Simulation summary

Co₃Ge₂Se₂ (space group #166) by WC => enthalpy of formation -0.07 eV atom⁻¹
scheelite-type YVO₄ by MS2 (remark: doubtful: it includes the strain energy of another functional's geometry) => enthalpy of formation -3.04 eV atom⁻¹
Pt2SSe2Te (space group P3m1) by PBE+D3(BJ) => enthalpy of formation -0.36 eV atom⁻¹
2H-SiC by r2SCAN => enthalpy of formation -0.36 eV atom⁻¹; vs experiment: SiC (phase not stated): formation enthalpy = -15 kcal/mol (298 K)
Al₂B₂P₃N (space group #44) by PBE+D3(BJ) => enthalpy of formation -0.25 eV atom⁻¹
ZrSiS (space group P4/nmm) by PBE => enthalpy of formation -1.22 eV atom⁻¹
LuLaTe₆ (space group #38), 2D form, 1 layer thick by PBE+D3(BJ) => enthalpy of formation -0.91 eV atom⁻¹
Ni₃PdGe₂Si₂ (space group #6) by RPBE => enthalpy of formation -0.32 eV atom⁻¹
alpha-quartz SiO₂ (space group #154) by revPBE (remark: doubtful: it includes the strain energy of another functional's geometry) => enthalpy of formation -2.67 eV atom⁻¹; vs experiment: formation enthalpy = -910.6 kJ/mol (298.15 K, CODATA key value)
MoAs₂ (space group #12) by PBEsol => enthalpy of formation -0.32 eV atom⁻¹
Sr₂CaReS₆ (space group #87) by revPBE (remark: doubtful: it includes the strain energy of another functional's geometry) => enthalpy of formation -1.09 eV atom⁻¹
CaZrS3 (space group R32) by PBE => enthalpy of formation -1.71 eV atom⁻¹